At the r2SCAN-L level, the H_{i}^{0} defect in tetragonal MnFeNi2 in No. 123 (periodic cell with 32 atoms) shows a DOS within ~0.4 eV of E_F of 0.829 states/eV per atom, a net spin magnetization integrated over the cell of 0.001 Bohr magnetons and a maximum local spin moment of 3.319 Bohr magnetons.
At the HISS level, cubic SrRuO3 in No. 221 shows a DOS within ~0.4 eV of E_F of 0.162 states/eV per atom, a spin polarization near E_F of -99.75 %, a C11 of 355.1 GPa, a C12 of 155.7 GPa, a C44 of -5.47 GPa and a maximum local spin moment of 1.284 Bohr magnetons. Experimentally, SrRuO3 (perovskite, Pnma) has an ordered moment of 1.4 μB (for Ru, neutron diffraction).
According to DFT-PBEsol, the Zn_{Pd} defect (next to 2 Pd, 6 Ru and 4 Ta) in orthorhombic Ta2Ru3Pd3 in No. 47 (1 of 12 replaced) has a DOS within ~0.4 eV of E_F of 0.707 states/eV per atom.
At the DFT-HSE06 level, the Vac_{Ta}^{0} defect (site 3 of 3) in tetragonal Ta3V4Sn in No. 123 (relative to the pure elements, supercell of 32 atoms) (remark: doubtful: it includes the strain energy of another functional's geometry) shows a defect formation energy of 2.90 eV.
According to HISS, a rhombohedral MgLu2TiO6(11-20) slab in No. 148 (film thickness 8.1 Å) has a theoretical smallest direct gap of 5.779 eV.
At the DFT-PBEsol level, orthorhombic GdCrO3 (remark: not the ground state) shows a length of lattice vector a of 5.521 angstrom, a b of 7.555 angstrom, a length of lattice vector c of 5.265 angstrom, a density ρ of 7.781 g/cm3, an average distance from each atom to its closest neighbor of 2.031 angstrom and a separation of the closest pair of atoms of 1.967 angstrom. As measured, it has a = 5.526, b = 7.606, c = 5.314 Å (powder, X-ray diffraction, on the paper's own axes) and a density of 7.662 g/cm³ (perovskite, from unit-cell volume).
At the DFT-r2SCAN level, the Ga_{Ge} defect in monoclinic Sr2GeO4 in No. 14 (1 of 4 replaced) shows a net spin magnetization integrated over the cell of 1 Bohr magnetons and a maximum local spin moment of 0.579 Bohr magnetons.
According to DFT-PBEsol, a neutral Rh-on-Ir antisite in IrRh2Ni5 in I4/mmm (32-atom cell, from the pure elements) has a defect formation energy of 0.09 eV.